Computed values

crystal; symmetry; method; V/N [Å^3/atom]; experiment
ZrO2; R-3m, rhombohedral; rev-vdW-DF2; 12.8; ZrO2 (P21/c): volume = 11.74 Å³/atom (diffraction)
Rb2MgPo2; Ibam, orthorhombic; PET-MAD-S 1.6 (machine-learned potential); 43.3; -